DFT results

Within HISS, the (1 0 1) facet of tetragonal Rh5 Si1 Zn4 [No. 123] (t_film = 8.7 Å) is found to have an electronic DOS in a window of about ±0.2 eV centered on the Fermi energy of 0.300 states/eV per atom.
Within DFT-PBEsol, the (1 1 0) facet of tetragonal Ni1 Rh4 [No. 87] (t_film = 12.5 Å) is found to have a γ_surf of 2.97 J/m2.
tetragonal Rh2 Ta1 [No. 141] was studied in optB86b-vdW (remark: doubtful: it includes the strain energy of another functional's geometry), where its ΔEf equals -0.59 eV atom⁻¹.
Within DFT-r2SCAN, a Ga atom occupying a Zn lattice site (Ga_Zn) (site 1 of 3) in monoclinic Cu1 Hf6 Zn5 [No. 12] (site fraction 1/10) is found to have a length of lattice vector a of 8.023 Å, a lattice constant b of 13.87 Å, a lattice constant c of 4.622 Å, a doped-site bond distance d_avg, averaged over the 8 nearest neighbours of 2.837 Å and a ΔV_atom/V_atom of 0.082 %.
As measured, undoped InS (Pnnm) has a band gap of 1.9 eV (single crystal, 300 K, optical measurements). Within DSH, Be substituting for S in orthorhombic InS [Pnnm] (1 in 16) (remark: doubtful) is found to have a theoretical largest gap near EF of 1.349 eV and a theoretical highest occupied to lowest unoccupied eigenvalue gap of 1.349 eV.
Within HSE12+SOC, the (1 0 0) facet of tetragonal Au1 Ba1 Sn3 [No. 107] (t_film = 7.5 Å) (remark: doubtful) is found to have an electronic DOS in a window of about ±0.2 eV centered on the Fermi energy of 0.370 states/eV per atom.
A thin (10-11)-oriented layer of Ag1 Pt1 (thickness ≈ 9 Å, indexed as {20-21} in the underlying hexagonal cell) was studied in BEEF-vdW, where its work function φ equals 4.87 eV.
orthorhombic Sc2 Se1 Si1 [No. 63] was studied in DFT-r2SCAN, where its cell volume per atom equals 19.2 A^3/atom.
A neutral Ru vacancy (V_Ru) (site 1 of 2) in monoclinic O8 Ru3 Sr2 [No. 12] (supercell of 26 atoms) was studied in r²SCAN+rVV10, where its electronic DOS in a window of about ±0.4 eV centered on the Fermi energy equals 0.345 states/eV per atom, its spin polarisation near the Fermi level equals 31.35 %, its net magnetic moment of the simulation cell (spin only) equals 8.001 μB and its maximum local spin moment equals 1.743 μB.
Within BEEF-vdW, the (0 0 1) facet of monoclinic Au2 Cu1 Te4 [No. 12] (t_film = 12.1 Å) is found to have an electronic DOS in a window of about ±0.2 eV centered on the Fermi energy of 0.512 states/eV per atom.
Within DFT-HSE06, a thin (10-11)-oriented layer of Co2 Ni2 Pt1 (ca. 9 Å thick, in the ordered crystal's own setting, outermost Co sites occupied by Fe) is found to have a theoretical energy gap of 0.00 eV.
Within DFT-HSE06, a two-dimensional crystal of tetragonal Cu1 Fe1 O1 [No. 129] (2 ML) (remark: not the ground state) is found to have an electronic DOS in a window of about ±0.2 eV centered on the Fermi energy of 0.277 states/eV per atom, a spin polarisation near the Fermi level of -47.01 % and a maximum local spin moment of 3.761 μB.